DFT results

DFT-r2SCAN run on TiZr4N5 (space group Immm) finished: DOS near EF (about ±0.2 eV) = 0.351 states/eV per atom
rSCAN run on TlAl2CAs (space group P4mm, tetragonal), lattice parameters set to TlAl2CP values (remark: doubtful) finished: DOS near EF (about ±0.2 eV) = 0.071 states/eV per atom
rev-vdW-DF2 run on CuCl2 (space group Pnnm, orthorhombic) finished: DOS near EF (about ±0.2 eV) = 0.395 states/eV per atom, spin polarization near the Fermi level = -7.08 %, largest on-site spin moment = 0.433 μB; vs experiment: CuCl2 (C2/m): ordered moment = 0.5 μB (for Cu, at 2 K, by neutron diffraction, on a powder)
DFT-PBE run on IrMo2Al (space group P4/mmm, tetragonal) finished: DOS near EF (about ±0.2 eV) = 0.691 states/eV per atom, average vF = 2.747 10⁵ m/s
DFT-PBE run on BiVAl2O6 (space group R3, rhombohedral) finished: DOS near EF (about ±0.2 eV) = 0.538 states/eV per atom, spin polarization near the Fermi level = 100 %, largest on-site spin moment = 1.522 μB
DFT-PBEsol run on ordered Zr0.75Ti0.25C (space group Pm-3m, cubic) finished: DOS near EF (about ±0.2 eV) = 0.143 states/eV per atom
RPBE run on CuBSi (space group P6_3/mmc, hexagonal) finished: DOS near EF (about ±0.2 eV) = 0.158 states/eV per atom
DFT-PBE run on Pd3Mn (space group Pm-3m, cubic), lattice parameters set to Ni3Mn values finished: DOS near EF (about ±0.2 eV) = 0.962 states/eV per atom, spin polarization near the Fermi level = 41.49 %, largest on-site spin moment = 3.268 μB; vs experiment: unstrained Pd3Mn (tetragonal, I4/mmm): ordered moment = 4.1 μB (for Mn, 77 K)
PBE+D3(BJ) run on TaMoS2Te2 (space group P3m1, trigonal), ε_biax = +0.8% in the (0001) plane finished: DOS near EF (about ±0.2 eV) = 0.581 states/eV per atom, ΔE vs. the undeformed cell = 1.296 meV/atom, ⟨σ∥⟩ (tension positive) = 1.503 GPa
DFT (LDA) run on delta′-NbN (space group P6_3/mmc, hexagonal) finished: DOS near EF (about ±0.2 eV) = 0.197 states/eV per atom, average vF = 4.906 10⁵ m/s, E − E_rocksalt = -152.6 meV/atom
AM05 run on FePd (space group R-3m, rhombohedral) finished: DOS near EF (about ±0.2 eV) = 0.936 states/eV per atom, average vF = 3.608 10⁵ m/s, spin polarization near the Fermi level = -69.41 %, largest on-site spin moment = 2.897 μB; vs experiment: FePd (CuAuI type, P4/mmm): ordered moment = 2.85 μB (for Fe)
DFT-PBEsol run on NbW3C2N2 (space group Pmm2, orthorhombic), ε_biax = -1% in the (001) plane finished: DOS near EF (about ±0.2 eV) = 0.224 states/eV per atom, ΔE vs. the undeformed cell = 6.027 meV/atom, ⟨σ∥⟩ (tension positive) = -9.249 GPa
DFT-PBEsol run on AuTe2I (space group Pmma, orthorhombic) (remark: doubtful) finished: DOS near EF (about ±0.2 eV) = 0.115 states/eV per atom
SCAN run on TiNb2N3 (space group I4/mmm, tetragonal) finished: DOS near EF (about ±0.2 eV) = 0.452 states/eV per atom
DFT-PBE run on TaWS4, two-dimensional crystal, +4.5% uniaxial strain along the shortest lattice vector finished: DOS near EF (about ±0.2 eV) = 0.388 states/eV per atom, ΔE vs. the undeformed cell = 21.16 meV/atom, uniaxial stress (tension positive) = 4.623 N/m
DFT-r2SCAN run on Sr2BiNbO6 (space group P4/mmm, tetragonal) finished: DOS near EF (about ±0.2 eV) = 0.125 states/eV per atom
optB88-vdW run on MgIrAs2 (space group R3m, rhombohedral) finished: DOS near EF (about ±0.2 eV) = 0.540 states/eV per atom, average vF = 4.654 10⁵ m/s
DFT-PBE run on Hf2Zr2C3N (space group R-3m, rhombohedral), ε_biax = -1.2% in the (0001) plane finished: DOS near EF (about ±0.2 eV) = 0.175 states/eV per atom, ΔE vs. the undeformed cell = 6.135 meV/atom, ⟨σ∥⟩ (tension positive) = -6.620 GPa
DFT-PBEsol run on NiCoO2 (space group R-3m, rhombohedral), lattice parameters set to PtCoO2 values (remark: doubtful) finished: DOS near EF (about ±0.2 eV) = 0.779 states/eV per atom, spin polarization near the Fermi level = -7.71 %
DFT-PBE run on HfTiGe2Si2 (space group F222, orthorhombic), ε_biax = +2.4% in the (001) plane finished: DOS near EF (about ±0.2 eV) = 0.362 states/eV per atom, ΔE vs. the undeformed cell = 12.42 meV/atom, ⟨σ∥⟩ (tension positive) = 5.045 GPa
DFT-PBEsol run on LaPd2Sb2 (space group P4/nmm, tetragonal) finished: DOS near EF (about ±0.2 eV) = 0.364 states/eV per atom
DFT (LDA) run on Nb2MnB2 (space group P4/mbm, tetragonal), FM ordering finished: DOS near EF (about ±0.2 eV) = 0.577 states/eV per atom, spin polarization near the Fermi level = 21.01 %, largest on-site spin moment = 0.326 μB
revTPSS run on gamma-TiAl (space group P4/mmm), -2% uniaxial strain along [100] finished: DOS near EF (about ±0.2 eV) = 0.860 states/eV per atom, average vF = 3.844 10⁵ m/s, ΔE vs. the undeformed cell = 4.303 meV/atom, uniaxial tensile stress (negative in compression) = -3.843 GPa
DFT (LDA) run on CuPt-ordered GaAs0.5Sb0.5, ε = +3% along [0001], all other strain components zero (remark: doubtful) finished: DOS near EF (about ±0.2 eV) = 0.042 states/eV per atom